First-principles data

According to evGW0@r2SCAN, AlCsCl4 [Pnma] has a calculated largest spacing between adjacent energy levels near the Fermi level of 8.795 eV and a calculated energy gap between occupied and unoccupied states of 8.795 eV.
At the GGA-PBEsol level, S_O (3-fold site) in SnZn2O4 [Cmmm] (1 in 16) shows a calculated largest spacing between adjacent energy levels near the Fermi level of 0.368 eV and a calculated energy gap between occupied and unoccupied states of 0.368 eV.
According to DD-r2SCANH, neutral Na_Hg in HgNaSe [C2/m] (24-atom cell) (remark: doubtful) has a calculated largest spacing between adjacent energy levels near the Fermi level of 1.450 eV.
At the DFT-LDA level, neutral V_Ga (site 1 of 3) in Al3Ga3P4As2 [P3m1] (48-atom cell) (remark: doubtful: the moment doesn't fit the electron count, so bands are partly filled on this k-mesh) shows a calculated largest spacing between adjacent energy levels near the Fermi level of 0.862 eV and a calculated energy gap between occupied and unoccupied states of 0.000 eV.
At the HSE level, O_N (site 3 of 3) in ordered In0.8Al0.2N [I-4m2] (1 in 25) shows a calculated largest spacing between adjacent energy levels near the Fermi level of 0.781 eV and a calculated energy gap between occupied and unoccupied states of 0.000 eV.
According to r²SCAN, Au2KRb3Sb2 [Pm] has a calculated largest spacing between adjacent energy levels near the Fermi level of 1.310 eV and a calculated energy gap between occupied and unoccupied states of 1.310 eV.
According to GGA-PBEsol, Zn_Cu in CuAgNa4P2 [C2/m] (1 in 4) has a calculated largest spacing between adjacent energy levels near the Fermi level of 0.527 eV and a calculated energy gap between occupied and unoccupied states of 0.000 eV.
At the HSE level, In7GaAs8 [P2] shows a calculated largest spacing between adjacent energy levels near the Fermi level of 0.449 eV and a calculated energy gap between occupied and unoccupied states of 0.449 eV.
At the GW (G0W0@r2SCAN) level, PbK2O2 [P-1] shows a calculated largest spacing between adjacent energy levels near the Fermi level of 3.228 eV and a calculated energy gap between occupied and unoccupied states of 3.228 eV.
According to DD-RSH-CAM, Sn_Si in antifluorite Mg2Si (1 in 16) has a calculated largest spacing between adjacent energy levels near the Fermi level of 0.464 eV and a calculated energy gap between occupied and unoccupied states of 0.464 eV. In the lab, undoped Mg2Si (Fm-3m) shows a band gap of 0.77 eV (extrapolated to 0 K).
According to HSE, O_P (site 3 of 3) in Al3Ga4P7 [R3] (1 in 21) (remark: doubtful: the moment doesn't fit the electron count, so bands are partly filled on this k-mesh) has a calculated largest spacing between adjacent energy levels near the Fermi level of 1.320 eV, a calculated energy gap between occupied and unoccupied states of 0.000 eV, a total magnetic moment per cell of 0.749 μ_B and a highest spin magnetic moment among all atomic sites of 0.045 μ_B.
At the mBEEF level, Ba4AsSe2Cl [P2/m] shows a calculated largest spacing between adjacent energy levels near the Fermi level of 1.100 eV and a calculated energy gap between occupied and unoccupied states of 1.100 eV.
At the vdW-DF-cx level, neutral Fe_Mn in FeCr3Mn2O8 [R-3m] (28-atom cell) (remark: doubtful: the moment doesn't fit the electron count, so bands are partly filled on this k-mesh) shows a calculated largest spacing between adjacent energy levels near the Fermi level of 0.277 eV and a calculated energy gap between occupied and unoccupied states of 0.000 eV.
According to DD-r2SCANH, neutral Ca_i in Ca2H3Br [P-3m1] (54-atom cell) has a calculated largest spacing between adjacent energy levels near the Fermi level of 2.234 eV, a calculated energy gap between occupied and unoccupied states of 1.634 eV, a total magnetic moment per cell of 2 μ_B and a highest spin magnetic moment among all atomic sites of 0.299 μ_B.
At the RS-DDH level, neutral O_i in ordered PbSe0.25Te0.75 [Pmmm] (32-atom cell) shows a calculated largest spacing between adjacent energy levels near the Fermi level of 0.734 eV and a calculated energy gap between occupied and unoccupied states of 0.734 eV.
According to HSE06+D3(BJ), neutral V_Se (site 3 of 3) in Sn2Hf2S5Se3 [Pm] (24-atom cell) (remark: doubtful: a hybrid seldom loses a moment, so this one has probably kept a false state from its start) has a calculated largest spacing between adjacent energy levels near the Fermi level of 1.403 eV, a calculated energy gap between occupied and unoccupied states of 0.043 eV, a total magnetic moment per cell of 0.000 μ_B and a highest spin magnetic moment among all atomic sites of 0.040 μ_B.